Simulation summary

formula & symmetry & method & remark & result & observed \\
\hline
MgHfO$_3$ (magnesium hafnate) & I4/mcm, no. 140 & HSE06 & - & calculated band gap 3.6 eV & - \\
Ta3W2C3Si2 & R3m & PBE & doubtful: it includes the strain energy of another functional's geometry & ΔE$_f$ -0.3 eV atom⁻¹ & - \\
AuCu3-type ThSn3 & Pm-3m & r2SCAN+SOC & - & mean atomic volume 27 Å3/atom & volume = 26.31 Å³/atom (diffraction) \\
CuFeCl$_4$ & Cmmm, no. 65 & PBE & doubtful: it includes the strain energy of another functional's geometry & ΔE$_f$ -0.6 eV atom⁻¹ & - \\